| Crystal | Space group | System | experimental value | Method | Remark | Result |
|---|---|---|---|---|---|---|
| orthorhombic-I HfO2 | - | - | HfO2 (phase not stated): formation enthalpy -1113.7 kJ/mol | r2SCAN | - | formation energy -3.8 eV/atom |
| NaHoF4 | I41/a, tetragonal | gap: HSE06, wavelength: 589, thickness: 500 | - | r2SCAN | 4f levels left out | computed Kane energy at the minimum direct band gap 0.00 eV |
| LaHg3P3 | P63/mmc, hexagonal | - | - | r2SCAN | - | net spin moment 0.0 μB/atom |
| Ni3Zn | Pm-3m, cubic | - | - | r²SCAN, quasi-harmonic to first order | - | direction-averaged linear expansion coefficient αL(300 K) computed with the r2SCAN functional 12.4 ×10⁻⁶ K⁻¹; r²SCAN mean coefficient of linear thermal expansion (CLTE) between 300 and 1000 K 13.2 ×10⁻⁶ K⁻¹; r2SCAN Grüneisen parameter γ at 300 K 1.96; thermal pressure coefficient αK_T at 300 K calculated with r²SCAN 6.96 MPa/K |
| Be2B2O5 | P21, monoclinic | - | - | r2SCAN | - | ε∞ (r2SCAN) 2.92 |
| SnGeTe2 | R3m | - | - | r²SCAN+rVV10 | - | net spin moment 0.0 μB/atom |
| GeSe | Cmc21, orthorhombic | - | GeSe (Pnma): volume 22.91 Å³/atom (diffraction) | r²SCAN+D4 | - | cell volume per atom 23 Å³ per atom |
| ScTi(BO3)2 | P-1, triclinic | - | - | HSE06 | - | cell volume per atom 10 Å³ per atom |
| MgSi2O5 | Ccc2 | - | - | r2SCAN | - | cell volume per atom 14 Å³ per atom |
| Lu2Al3C3N | P63/mmc, hexagonal | - | - | r2SCAN | - | formation energy -0.8 eV/atom |
| Li2MgTa2Nb2O8 | Pm | - | - | DD-r²SCANH with spin-orbit coupling | - | computed energy band gap 2.2 eV |
| Zr3SeS5 | Pnma, orthorhombic | - | - | DD-RSH-CAM with spin-orbit coupling | - | computed energy band gap 1.6 eV |
| ordered ScSe0.5S0.5 | P63/mmc, hexagonal | - | - | r2SCAN | - | volumetric mass density 4.35 g/cm³; energy above the convex hull of competing phases 90 meV atom⁻¹; cohesive energy per atom 5.31 eV/atom; Fermi-level density of states 0.43 per eV per atom |
| RbNbO3 | Cc, monoclinic | - | - | r2SCAN | without LO-TO splitting | ω_max(Γ) 843 1/cm |
| Sb2O3F3 | R32, rhombohedral | - | - | r²SCAN, from the optical spectrum | - | Drude plasma frequency 3.45 eV |
| Bi2FeInO6 | Pc, monoclinic | - | - | r²SCAN+U | - | formation energy -1.6 eV/atom |
| ErPd5As | P4/mmm, tetragonal | - | - | r2SCAN | - | formation energy -0.8 eV/atom |
| Cu4Ge11Te13 | Cm, monoclinic | - | - | r2SCAN | - | cell volume per atom 26 Å³ per atom |
| BeZrTe | P-3m1, trigonal | - | - | r2SCAN | - | net spin moment 0.0 μB/atom |
| CaGa2O4(1 1 -1) slab | P21/c, monoclinic | - | - | r2SCAN | - | E_surf 1.0 J m-2 |
| AcGaN2 | P212121 | - | - | r2SCAN | without LO-TO splitting | ω_max(Γ) 628 1/cm |
| MgTe2 | Pbca, orthorhombic | - | MgTe2 (Pa-3): volume 28.89 Å³/atom (diffraction) | r²SCAN+rVV10 | - | cell volume per atom 30 Å³ per atom |
| MoFeSi | F-43m | - | - | r²SCAN+rVV10 | - | cell volume per atom 14 Å³ per atom |
| AgCd2InS4 | I-4 | - | - | r²SCAN+rVV10 | - | cell volume per atom 25 Å³ per atom |